Compound & Space group & Case & Theory & Remark & Result & experiment \\
\hline
Ga3TiO6 & Cmcm & - & r2SCAN+U & - & calculated density 4.68 g/cm^3; energy relative to competing phases 15 meV per atom & - \\
indium molybdenum oxide In$_{2}$MoO$_{3}$ & P3 & - & r2SCAN & - & formation energy from the elements -1.46 eV/atom & - \\
calcium molybdenum phosphide CaMo$_{3}$P & P4/nmm & - & r2SCAN & - & net magnetic moment μ 0.00 Bohr magnetons per atom & - \\
magnesium nickel manganese oxide Mg$_{4}$NiMn$_{3}$O$_{8}$ & C222 & (0 1 1) slab & r2SCAN+U & - & surface formation energy 0.94 J m⁻² & - \\
Ag$_{2}$Cu$_{2}$FeGa$_{3}$Se$_{8}$ & P$\bar{4}$m2 & - & r2SCAN & - & net magnetic moment μ 0.00 Bohr magnetons per atom & - \\
cesium sulfide Cs$_{2}$S & Fm$\bar{3}$m & (2 1 1) slab & r2SCAN & - & surface formation energy 0.25 J m⁻² & - \\
zinc molybdenum oxide Zn$_{7}$Mo$_{6}$O$_{24}$ & P$\bar{1}$ & - & r2SCAN+U & - & highest magnetic moment on any atom 0.43 μ_B; magnetisation μ$_{0M}$ 0.00 T; FM stabilisation energy against the most favourable competing order -7 meV per magnetic atom & - \\
In4As2Se3 & Imm2 & - & r2SCAN+rVV10 & - & calculated density 5.37 g/cm^3; energy relative to competing phases 16 meV per atom; cohesive energy per atom 3.28 eV/atom & - \\
magnesium cobalt carbide MgCoC & P3 & - & r2SCAN & - & calculated density 3.85 g/cm^3; energy relative to competing phases 67 meV per atom; cohesive energy per atom 4.62 eV/atom; density of states at the Fermi energy 0.47 per eV per atom & - \\
BiCuInSe4 & C2/m & - & r2SCAN+rVV10 & - & calculated density 6.59 g/cm^3; energy relative to competing phases 34 meV per atom; cohesive energy per atom 3.31 eV/atom; density of states at the Fermi energy 0.05 per eV per atom & - \\
copper scandium aluminum oxide Cu$_{2}$ScAlO$_{4}$ & C2/c & - & r2SCAN & - & cell volume per atom 11.2 Å3/atom & - \\
titanium carbide Ti$_{4}$C & C2/m & - & r2SCAN & the magnetic order is undecided & highest magnetic moment on any atom 0.43 μ_B; magnetisation μ$_{0M}$ 0.00 T; magnitude of the spin polarisation of the Fermi-level density of states 0.00 %; FM stabilisation energy against the most favourable competing order -4 meV per magnetic atom & - \\
lutetium copper oxide LuCuO$_{3}$ & Pnma & (0 1 0) slab & r2SCAN+U & - & surface formation energy 1.21 J m⁻² & - \\
ordered In$_{0.5}$Al$_{0.5}$SiS$_{3}$ & P1 & metal: Li, role: anode & r2SCAN & - & V$_{avg}$ (vs. Li, lower cutoff 0.05 V) 0.87 V; specific capacity Q for Li at potentials ≥ 0.05 V 1801 mAh/g; volume change on Li uptake down to 0.05 V 149 % & - \\
barium arsenide Ba$_{2}$As & I4/mmm & (1 0 1) slab & r2SCAN+rVV10 & - & electron work function 2.17 eV & - \\
scandium platinum silicide Sc$_{4}$Pt$_{5}$Si$_{3}$ & Pm & - & r2SCAN & - & calculated density 10.13 g/cm^3; energy relative to competing phases 73 meV per atom; cohesive energy per atom 6.08 eV/atom; density of states at the Fermi energy 0.50 per eV per atom & - \\
SrCaNd2Co4 & Pm & - & r2SCAN & - & formation energy from the elements 0.05 eV/atom & - \\
copper nickel oxide Cu$_{3}$NiO$_{6}$ & C2/m & - & r2SCAN+U & - & net magnetic moment μ 0.00 Bohr magnetons per atom & - \\
manganese cobalt silicide MnCoSi & P$\bar{6}$2m & (10$\bar{1}$1) slab & r2SCAN & - & electron work function 4.24 eV & - \\
MnZrO3 & P63cm & - & r2SCAN+U & the magnetic order is undecided & net magnetic moment μ 0.33 Bohr magnetons per atom & - \\
MnCrO4 & Cmmm & - & r2SCAN+U & - & net magnetic moment μ 0.83 Bohr magnetons per atom & Mn0.5Cr0.5O2 (alloy, orthorhombically distorted rutile, CaCl2 type, Pnnm): saturation moment per atom = 0.107 μB \\
intermetallic MgPt$_{7}$ & Fm$\bar{3}$m & - & r2SCAN & - & calculated density 18.96 g/cm^3; energy relative to competing phases -18 meV per atom; cohesive energy per atom 5.53 eV/atom; density of states at the Fermi energy 1.14 per eV per atom & - \\
BiTiSiO5 & P212121 & - & r2SCAN+U+rVV10 & the magnetic order is undecided & highest magnetic moment on any atom 0.67 μ_B; magnetisation μ$_{0M}$ 0.12 T; FM stabilisation energy against the most favourable competing order 0.0 meV per magnetic atom & - \\
sodium antimonide NaSb & P2$_{1}$/c & - & r2SCAN+rVV10 & - & calculated density 4.12 g/cm^3; energy relative to competing phases -30 meV per atom; cohesive energy per atom 2.40 eV/atom & density = 4.03 g/cm³ (monoclinic, calculated from crystal structure) \\
sodium silver fluoride NaAgF$_{2}$ & R$\bar{3}$m & (10$\bar{1}$4) slab & r2SCAN & - & ionisation energy 5.62 eV & - \\
intermetallic LaCu$_{2}$Au$_{4}$ & Pnma & - & r2SCAN & - & calculated density 13.54 g/cm^3; energy relative to competing phases 27 meV per atom; cohesive energy per atom 4.08 eV/atom; density of states at the Fermi energy 0.40 per eV per atom & - \\
Ba3MgO4 & P-6m2 & - & r2SCAN & - & cell volume per atom 19.2 Å3/atom & - \\
A15 Cr & - & ISPIN = 1 & r2SCAN & - & cell volume per atom 11.5 Å3/atom & Cr (Im-3m): volume = 11.99 Å³/atom (diffraction) \\
KNa$_{2}$Sc$_{2}$TiSe$_{6}$ & P31m & - & r2SCAN & - & formation energy from the elements -1.70 eV/atom & - \\
palladium carbide PdC & P1 & - & r2SCAN+rVV10 & - & cell volume per atom 12.1 Å3/atom & - \\
BaSm$_{2}$MnHPO$_{2}$F$_{2}$ & R3m & - & HSE06 & 4f levels left out & calculated direct band gap 2.65 eV & - \\
Y6Fe2Ga & Immm & j: 1.0, double counting: fixed, bands: r2scan, kelvin: 600 & r2SCAN+DMFT at 600 K with J = 1 eV and a fixed double counting, paramagnetic & - & calculated paramagnetic-phase band gap from dynamical mean-field theory 0.0 eV; largest long-lived local moment along one axis in paramagnetic DMFT 1.03 μ_B; highest DMFT-calculated instantaneous local moment along the quantization axis 2.09 μ_B & - \\